Simulation summary

Crystal & Symmetry & Case & Method & Remark & Result & experiment \\
\hline
Sn$_5$SiGe$_6$ & No. 157 & - & HSE06 & - & theoretical largest eigenvalue gap in the neighborhood of the Fermi level 0.247 eV; theoretical highest occupied to lowest unoccupied eigenvalue gap 0.247 eV & - \\
CdHgZn$_2$S$_4$ & No. 156 & at a (0001) biaxial strain of +2.4% & PBEsol & - & theoretical largest eigenvalue gap in the neighborhood of the Fermi level 0.719 eV; theoretical highest occupied to lowest unoccupied eigenvalue gap 0.719 eV & - \\
Li$_2$TaNbO$_6$ & No. 146 & W$_{\mathrm{Nb}}$, 1 in every 4 substituted & LDA & - & theoretical largest eigenvalue gap in the neighborhood of the Fermi level 2.763 eV; theoretical highest occupied to lowest unoccupied eigenvalue gap 0.000 eV & - \\
ferroelectric LiTaO3 & R3c & - & PBEsol & - & theoretical largest eigenvalue gap in the neighborhood of the Fermi level 3.722 eV; theoretical highest occupied to lowest unoccupied eigenvalue gap 3.722 eV & band gap = 4.7 eV \\
ordered MoS$_{1.5}$Se$_{0.5}$ & No. 31 & - & PBE0@PBE & - & theoretical largest eigenvalue gap in the neighborhood of the Fermi level 1.918 eV; theoretical highest occupied to lowest unoccupied eigenvalue gap 1.918 eV & MoS1.5Se0.5 (alloy, P63/mmc): optical gap = 1.79 eV (1 layer, photoluminescence) \\
BaPbSn2O6 & Amm2 & neutral Pb-on-Sn antisite, 30-atom cell & rev-vdW-DF2 & - & theoretical largest eigenvalue gap in the neighborhood of the Fermi level 0.694 eV; theoretical highest occupied to lowest unoccupied eigenvalue gap 0.694 eV & - \\
Sc$_2$GaAlO$_6$ & No. 8 & Cl$_{\mathrm{O}}$ (next to 1 Al, 1 Ga and 2 Sc), 1 in every 24 substituted & HSE03 & - & theoretical largest eigenvalue gap in the neighborhood of the Fermi level 3.276 eV; theoretical highest occupied to lowest unoccupied eigenvalue gap 0.742 eV; net spin magnetic moment per cell 1 Bohr magnetons; maximum local spin moment 0.209 Bohr magnetons & - \\
InAl$_5$N$_6$ & No. 8 & neutral V$_{\mathrm{Al}}$ (site 1 of 5), 36-atom supercell & HSE03 & - & theoretical largest eigenvalue gap in the neighborhood of the Fermi level 1.797 eV; theoretical highest occupied to lowest unoccupied eigenvalue gap 0.548 eV; net spin magnetic moment per cell 3 Bohr magnetons; maximum local spin moment 0.490 Bohr magnetons & - \\
HfTiSn$_2$S$_8$ & No. 12 & N$_{\mathrm{S}}$ (next to 1 Hf and 2 Sn), N doping level: 12.5% & LDA & - & theoretical largest eigenvalue gap in the neighborhood of the Fermi level 0.336 eV; theoretical highest occupied to lowest unoccupied eigenvalue gap 0.000 eV & - \\
Sc2InGaO6 & R3 & neutral In-on-Sc antisite (site 1 of 2), 40-atom cell & HSE06 & - & theoretical largest eigenvalue gap in the neighborhood of the Fermi level 4.450 eV; theoretical highest occupied to lowest unoccupied eigenvalue gap 4.450 eV & - \\
lead metastannate & No. 63 & neutral V$_{\mathrm{O}}$ (site 2 of 2), 30-atom supercell & PBEsol+D3(BJ) & - & theoretical largest eigenvalue gap in the neighborhood of the Fermi level 1.218 eV; theoretical highest occupied to lowest unoccupied eigenvalue gap 1.218 eV & undoped PbSnO3 (Fd-3m): band gap = 2.8 eV (powder, UV-vis diffuse reflectance) \\
ordered Ge$_{2.5}$Si$_{0.5}$N$_4$ & No. 82 & Sb$_{\mathrm{Ge}}$ (site 2 of 2), 1 in every 10 substituted & PBEsol & - & theoretical largest eigenvalue gap in the neighborhood of the Fermi level 1.162 eV; theoretical highest occupied to lowest unoccupied eigenvalue gap 0.000 eV & - \\
scandium aluminate & No. 146 & Zr$_{\mathrm{Sc}}$ (site 2 of 2), 1 in every 8 substituted & B3LYP & - & theoretical largest eigenvalue gap in the neighborhood of the Fermi level 5.758 eV; theoretical highest occupied to lowest unoccupied eigenvalue gap 0.000 eV; net spin magnetic moment per cell 1 Bohr magnetons; maximum local spin moment 0.312 Bohr magnetons & - \\
monoclinic InGaAl4P4As2 & C2 & - & HSE06@PBE & - & theoretical largest eigenvalue gap in the neighborhood of the Fermi level 2.120 eV; theoretical highest occupied to lowest unoccupied eigenvalue gap 2.120 eV & - \\
W$_2$MoS$_4$Se$_2$ & No. 156 & neutral Mo$_{\mathrm{W}}$ (site 1 of 2), 36-atom supercell & vdW-DF-cx & - & theoretical largest eigenvalue gap in the neighborhood of the Fermi level 0.693 eV; theoretical highest occupied to lowest unoccupied eigenvalue gap 0.693 eV & - \\
sphalerite zinc telluride & - & - & mBJ & - & theoretical largest eigenvalue gap in the neighborhood of the Fermi level 2.431 eV; theoretical highest occupied to lowest unoccupied eigenvalue gap 2.431 eV & band gap = 2.25 eV (sphalerite, at Γ) \\
double perovskite Ba$_2$ScNbO$_6$ & No. 225 & - & HSE06 & - & theoretical largest eigenvalue gap in the neighborhood of the Fermi level 4.260 eV; theoretical highest occupied to lowest unoccupied eigenvalue gap 4.260 eV & - \\
silica & No. 46 & N$_{\mathrm{O}}$ (site 3 of 3), N doping level: 12.5% & HSE03 & - & theoretical largest eigenvalue gap in the neighborhood of the Fermi level 3.605 eV; theoretical highest occupied to lowest unoccupied eigenvalue gap 2.562 eV; net spin magnetic moment per cell 1 Bohr magnetons; maximum local spin moment 0.575 Bohr magnetons & undoped SiO2 (P3221): optical gap = 9.65 eV (low-loss EELS onset) \\
InGaO$_3$ & No. 161 & neutral O$_{\mathrm{i}}$, 40-atom supercell & r2SCAN & - & theoretical largest eigenvalue gap in the neighborhood of the Fermi level 2.260 eV; theoretical highest occupied to lowest unoccupied eigenvalue gap 2.260 eV & undoped InGaO3 (β-Ga2O3 type, C2/m): band gap = 3.3 eV (approximate) \\
half-Heusler ScAuSn & F-43m & Y substituting for Sc, 25% Y & HSE06 & - & theoretical largest eigenvalue gap in the neighborhood of the Fermi level 0.313 eV; theoretical highest occupied to lowest unoccupied eigenvalue gap 0.313 eV & - \\
ordered Cd$_{0.75}$Zn$_{0.25}$Te & No. 215 & - & HSE06+D3(BJ) & - & theoretical largest eigenvalue gap in the neighborhood of the Fermi level 1.568 eV; theoretical highest occupied to lowest unoccupied eigenvalue gap 1.568 eV & - \\
Al$_3$GaSb$_3$Bi & No. 25 & neutral Sb$_{\mathrm{Bi}}$, 32-atom supercell & HSEsol & - & theoretical largest eigenvalue gap in the neighborhood of the Fermi level 1.288 eV; theoretical highest occupied to lowest unoccupied eigenvalue gap 1.288 eV & - \\
Al3GaO6 & Cm & Pb substituting for Al (site 1 of 3), 1 in 9 & r2SCANh & - & theoretical largest eigenvalue gap in the neighborhood of the Fermi level 2.221 eV; theoretical highest occupied to lowest unoccupied eigenvalue gap 0.856 eV; net spin magnetic moment per cell 1 Bohr magnetons; maximum local spin moment 0.162 Bohr magnetons & Al3GaO6 (alloy, R-3c): band gap = 7.88 eV (film, XPS energy-loss onset) \\
ZnInAlO$_4$ & No. 160 & neutral V$_{\mathrm{Zn}}$, 49-atom supercell & HSE03 & - & theoretical largest eigenvalue gap in the neighborhood of the Fermi level 2.535 eV; theoretical highest occupied to lowest unoccupied eigenvalue gap 0.057 eV; net spin magnetic moment per cell 2 Bohr magnetons; maximum local spin moment 0.445 Bohr magnetons & - \\
PbF2 & Immm & under +1.6% of biaxial strain in the (110) plane & HSE06@PBE & - & theoretical largest eigenvalue gap in the neighborhood of the Fermi level 5.631 eV; theoretical highest occupied to lowest unoccupied eigenvalue gap 5.631 eV & unstrained PbF2 (cubic, Fm-3m): band gap = 5.0 eV \\
ordered CdTe$_{0.5}$Se$_{0.5}$ & No. 115 & - & HSE06@PBE & - & theoretical largest eigenvalue gap in the neighborhood of the Fermi level 1.066 eV; theoretical highest occupied to lowest unoccupied eigenvalue gap 1.066 eV & - \\
WSSe & - & neutral V$_{\mathrm{Se}}$ in a sheet, 36-atom supercell & HSE06@PBE & - & theoretical largest eigenvalue gap in the neighborhood of the Fermi level 1.796 eV; theoretical highest occupied to lowest unoccupied eigenvalue gap 1.796 eV & - \\
Cd$_4$Zn$_2$Se$_3$Te$_3$ & No. 8 & - & TPSS & - & theoretical largest eigenvalue gap in the neighborhood of the Fermi level 0.670 eV; theoretical highest occupied to lowest unoccupied eigenvalue gap 0.670 eV & - \\
WMoSe$_2$Te$_2$ & No. 187 & - & PBE & - & theoretical largest eigenvalue gap in the neighborhood of the Fermi level 0.567 eV; theoretical highest occupied to lowest unoccupied eigenvalue gap 0.567 eV & - \\
WMoS4 & P-6m2 & neutral W-on-Mo antisite, 24-atom cell & B3LYP & doubtful: the step to a band edge, which was taken from another method's bands, may not hold here & theoretical largest eigenvalue gap in the neighborhood of the Fermi level 1.865 eV; theoretical highest occupied to lowest unoccupied eigenvalue gap 1.865 eV & undoped WMoS4 (alloy, P63/mmc): band gap = 1.4 eV (photoluminescence at ambient conditions) \\
kyanite (Al2SiO5) & P-1 & neutral Al vacancy (site 4 of 4), 32-atom cell & HSEsol & - & theoretical largest eigenvalue gap in the neighborhood of the Fermi level 5.226 eV; theoretical highest occupied to lowest unoccupied eigenvalue gap 1.069 eV; net spin magnetic moment per cell 3 Bohr magnetons; maximum local spin moment 0.657 Bohr magnetons & undoped Al2SiO5 (kyanite, P-1): band gap = 9.4 eV (300 K, normal-incidence specular reflectance) \\
InGa$_5$As$_6$ & No. 157 & - & HSE06@PBE & - & theoretical largest eigenvalue gap in the neighborhood of the Fermi level 0.952 eV; theoretical highest occupied to lowest unoccupied eigenvalue gap 0.952 eV & - \\